## YLiO2 [P63/mmc]
MACE-MPA-0 (machine-learned potential) results
volume: 15.5 Å³ per atom
measured: YLiO2 (P21/c): volume 12.87 Å³/atom (diffraction)

## TiNiAl₂ [Cmcm], in the ScNiAl₂ lattice
r2SCAN+rVV10 results
density of states within about 0.2 eV of the Fermi level: 0.642 states/eV per atom

## Mg₅ZnO₆ [P-6m2]
r²SCAN results
volume: 11.0 Å³ per atom

## K₂PtS₂ [Immm]
rev-vdW-DF2 results
computed band gap: 1.08 eV